First-principles data

DFT-HSE06 gives Hf2ZrPtS8 (C2/m) a cell volume per atom of 22 A^3/atom.
HISS gives ZnGa2SiP4 (I-42m) a calculated band-gap energy of 2.4 eV.
DFT-HSE06 gives Ir2ZnGe (No. 123) a bulk modulus of 237 GPa.
DFT-PBEsol gives Hf2CuIn (P4/mmm) a single-crystal elastic constant C13 of 109.8 GPa, a single-crystal elastic constant C33 of 151.9 GPa, a single-crystal elastic constant C44 of 61.81 GPa, a direction-averaged Drude plasma frequency of 3.776 eV, an ω_p (basal plane) of 3.974 eV and a ħω_p,c of 3.345 eV.
DFT-HSE06 predicts that Li6S2Se (No. 139) ((001) in-plane biaxial strain of +1.5%) has a calculated band-gap energy of 4.1 eV.
DFT (LDA) gives Hg4SiGe3Te4 (P3m1) (remark: doubtful) a density of states within about 0.4 eV of the Fermi energy of 0.205 states/eV per atom.
DFT-r2SCAN gives AgZn2InSe4 (No. 121) a volumetric mass density of 5.501 g/cc, a nearest-neighbor distance averaged over all atoms of 2.508 Å, a lattice parameter a of 5.864 Å, a cell length c of 11.75 Å and a mean distance between the zinc site and the 4 closest atoms of 2.473 Å.
r²SCAN+D3(BJ) gives Al5P3Sb2 (No. 160) ((10-10) in-plane biaxial strain of -3%) a cell volume per atom of 23 A^3/atom.
DFT-PBEsol predicts that TiCo2Sn (I4/mmm) has a cell volume per atom of 14 A^3/atom. Measurements on TiCo2Sn (Fm-3m) find a volume of 14.02 Å³/atom (diffraction).
PET-OMAD-S (machine-learned potential) gives MgLi2SnTe4 (No. 82) (at a pressure of 1 GPa) (remark: without LO-TO splitting) a highest optical phonon frequency at Γ of 355 cm⁻¹.
rigid-ion Morse (force field) gives TiGeO4 (I-4m2) (-2.4% biaxial strain in the (110) plane) a lowest optical-branch frequency at the BZ center (negative for an imaginary mode) of 246.0 cm⁻¹.
DFT (LDA) predicts that Ta4CoSi (No. 97) has a density of states within about 0.4 eV of the Fermi energy of 0.822 states/eV per atom.